PW91+U predicts that CaCoO2 [P4/mmm] has a net spin moment of 0.70 μB per atom.
revPBE predicts that LaYTa2S8 [Cm, No. 8] (remark: doubtful: it includes the strain energy of another functional's geometry) has a ΔH_f of -1.24 eV atom⁻¹.
DFT (PBEsol) gives Li2ZnSnSe4 [I-4, No. 82] (+1% biaxial strain in the (001) plane) a calculated lowest direct bandgap of 1.405 eV. In the lab, unstrained Li2ZnSnSe4 (Pc) shows a band gap of 2.0 eV (powder, diffuse reflectance).
LAK gives InAl2P2As [P3m1, No. 156] a directionally averaged hole effective mass (harmonic mean) of 0.297 m_0, an arithmetic mean of the Voigt and Reuss shear moduli of 45.64 GPa, a polycrystalline Young's modulus (Hill) of 114.1 GPa, a c11 of 141.7 GPa and a c12 of 46.01 GPa.
DFT-LDA gives AuAg3In [R3m] (remark: doubtful: it includes the strain energy of another functional's geometry) a ΔH_f of 0.02 eV atom⁻¹.
rSCAN gives Ca2HfSnO6 [P4/mmm, No. 123] an effective mass of electrons of 0.34 m_0.
r2SCAN+rVV10 gives Fe2Ni3 [R-3m] (+1.5% biaxial strain in the (0001) plane) a DOS near E_F (about ±0.2 eV) of 0.993 states/eV per atom, a degree of spin polarisation around E_F of -72.71 % and a maximum local spin moment of 2.810 Bohr magnetons.
DFT (PBEsol) predicts that Ni2AuSn [P4/mmm, No. 123] has a DOS near E_F (about ±0.4 eV) of 0.615 states/eV per atom.